## CaYPt2 (Cmcm, orthorhombic)
revTPSS results
calculated E_g: 0.00 eV

## MgGeO3 (R-3c)
r2SCAN results
calculated E_g: 3.37 eV
measured: MgGeO3 (Pbca): optical gap 5.68 eV (polycrystal, 295 K, diffuse reflectance)

## Sc2Si (I4/mcm)
r2SCAN results
calculated E_g: 0.00 eV

## TiGe3N5 (Pnma)
r2SCAN results
calculated E_g: 1.12 eV

## LuAlO2F2 (C2/c, monoclinic)
DD-r²SCANH with spin-orbit coupling results
calculated E_g: 8.99 eV

## AgZn2AlTe4 (I-42m, tetragonal)
HSE06 results
calculated E_g: 2.08 eV

## Fe2O(PO4) (C2/c, monoclinic)
HSE06 results
calculated E_g: 0.83 eV

## K4LiSn2N3 (P31m, trigonal)
r2SCAN results
calculated E_g: 1.18 eV